DFT results

At the r²SCAN level, BaSrTiSnO$_{6}$ [Pmmm] (remark: doubtful: it includes the strain energy of another functional's geometry) shows a Ba$_{2}$TiSnO$_{6}$–Sr$_{2}$TiSnO$_{6}$ mixing energy (P4/mmm endmembers as reference) of 3.479 meV per atom.
At the PET-MAD-S 1.6 (machine-learned potential) level, α-aluminium trifluoride shows a bulk elastic modulus of 43 GPa. Experimentally, AlF3 (R-3c) has a bulk modulus of 53.06 GPa (powder, 295 K, diamond-anvil X-ray diffraction).
According to GGA-PBE, Ga$_{2}$AlP$_{3}$ [Imm2] has an atomic volume of 21 Å^3/atom.
At the PBE+D3(BJ) level, a neutral missing oxygen atom (site 1 of 4) in CsLiH$_{4}$SO$_{5}$ [Cm] (vs. pure elements, 24 atoms/cell) (remark: doubtful: it includes the strain energy of another functional's geometry) shows an E$_{form}$ of 3.7 eV.
According to SevenNet-l3i5 (machine-learned potential), AuCuSn$_{2}$ [Pnnm] has a frequency of the lowest Γ-point optical mode (negative values denote imaginary frequencies) of 29.50 cm⁻¹.
According to GGA-PBE, V$_{2}$CB [P4/mmm] has a cell parameter a of 2.990 Å, a c lattice constant of 4.211 Å, a density ρ of 5.500 g/cc, an average nearest-neighbor distance of 2.106 Å and a shortest interatomic distance d$_{min}$ of 2.106 Å.
At the GGA-PBE level, EuGe2-type barium silicide(11$\bar{2}$0) surface (d$_{slab}$ = 8.2 Å) shows an average DOS within approximately ±0.2 eV of the Fermi level of 0.395 states/eV per atom.
According to GGA-PBE, CdCo$_{2}$Sb$_{2}$P$_{6}$O$_{24}$ [R$\bar{3}$] has an atomic volume of 13 Å^3/atom.
At the GGA-PBEsol level, the (100) surface of ZrNiSi2 [Pmn21] (5.8 Å film) shows an average DOS within approximately ±0.2 eV of the Fermi level of 0.625 states/eV per atom.
At the LDA level, FeNi$_{3}$ [Fm$\bar{3}$m] shows a magnetization M of 1.1 μB/atom. Measurements on FeNi3 (Cu3Au type, Pm-3m) find a saturation moment per atom of 1.2 μB (0 K, ordered state).
According to HSE06@PBE, zinc telluride(10$\bar{1}$0) surface [P6$_{4}$22] (d$_{slab}$ = 13.5 Å) has an electron affinity χ of 3.8 eV. As measured, ZnTe (cubic, F-43m) has an electron affinity of 3.53 eV (298 K).
At the rev-vdW-DF2 level, orthorhombic germanium(II) selenide (remark: doubtful) shows a hole effective mass m$_{h}$* harmonically averaged over directions of 0.327 m_e.